## Ga1 N1 (P63/mmc, hexagonal)
DFT-LDA results
remark: without LO-TO splitting
highest Γ-point phonon frequency: 798 cm^-1
experiment: Ga1 N1 (F-43m): highest zone-centre phonon = 552 cm⁻¹

## Se3 W1 (P6/mmm, hexagonal)
DFT (PBEsol) results
V/N: 31.8 Å^3/atom

## O6 Pb2 Ti1 Zr1 (P4/mmm, tetragonal), on the lattice of Ba2ZrTiO6
DFT (PBE) results
calculated band-gap energy: 1.59 eV

## Ti2Nb2CN3 (Pmmm), +1% biaxial strain in the (100) plane
DFT (PBEsol) results
V/N: 10.2 Å^3/atom

## fluorite-type CoSi2
PW91 results
density of states N(E) averaged over approximately EF ± 0.2 eV: 0.354 states/eV per atom
avg. Fermi velocity vF: 7.299 10⁵ m/s

## Fe4Co3Pd (Im-3m)
DFT (PBEsol) results
density of states N(E) averaged over approximately EF ± 0.2 eV: 1.042 states/eV per atom
spin polarization near EF: -72.46 %
maximum local spin moment: 2.657 μB

## Ge1 O8 Si3 (C2, monoclinic), +2.4% uniaxial strain along [010]
DFT (PBEsol) results
total energy per atom referenced to zero strain: 0.761 meV per atom
axial stress under uniaxial loading (tensile positive): 1.092 GPa

## 1T-SnSe2 (P-3m1, trigonal), -3% biaxial strain in the (0001) plane
PBE+D3(BJ) results
(0001) out-of-plane strain: 2.967 %

## TiSiO4 (Cmmm), -2.25% biaxial strain in the (010) plane, other dimensions held
DFT (PBE) results
remark: without LO-TO splitting
highest Γ-point phonon frequency: 882 cm^-1

## I1 P1 Pd2 Sb2 (P21, monoclinic)
LAK results
density of states N(E) averaged over approximately EF ± 0.4 eV: 0.361 states/eV per atom

## B1 Ga1 N1 Sb1 (Pmn21, orthorhombic)
r2SCAN meta-GGA results
density of states N(E) averaged over approximately EF ± 0.2 eV: 0.075 states/eV per atom

## Ba2 Mo1 O6 Ti1 (I4/mmm, tetragonal), on the lattice of Sr2TiMoO6
r2SCAN meta-GGA results
density of states N(E) averaged over approximately EF ± 0.2 eV: 0.320 states/eV per atom